Formula; Space group; Functional; Volume [Å³ per atom]; observed
BiAg2BaP; No. 129; r2SCAN+rVV10; 24.8; -
BiLa4Sb2Se; No. 10; r2SCAN+rVV10; 33.5; -
TlRb3At4; No. 139; r2SCAN+rVV10; 49.9; -
Co7Ga; Fm-3m; DFT-r2SCAN; 11.2; -
AuCo2Sc6; No. 71; DFT-r2SCAN; 19.4; -
Ba2SeF2; No. 70; r2SCAN+rVV10; 25.9; -
NbZrTe3; No. 12; r2SCAN+rVV10; 24.9; -
YMgPd4; F-43m; DFT-r2SCAN; 17.7; -
AgBO2; C2/c; r2SCAN+rVV10; 11.9; -
PaBa2Rb3Te6; No. 12; r2SCAN+rVV10; 42.5; -
GaAg3Ca2; No. 8; DFT-r2SCAN; 22.5; -
Zr4LiS8; No. 216; DFT-r2SCAN; 22.6; -
Cs2LiCr(CN)6 (dicesium lithium hexacyanochromate(III)); No. 225; DFT-r2SCAN; 19.5; Cs2LiCr(CN)6 (P21/c): volume 19.45 Å³/atom (diffraction)
NiLaSi; No. 187; DFT-r2SCAN; 20.6; -
PbMgRbCs; No. 40; DFT-r2SCAN; 46.8; -
Ga2Mg9Ba; No. 141; DFT-r2SCAN; 23.8; -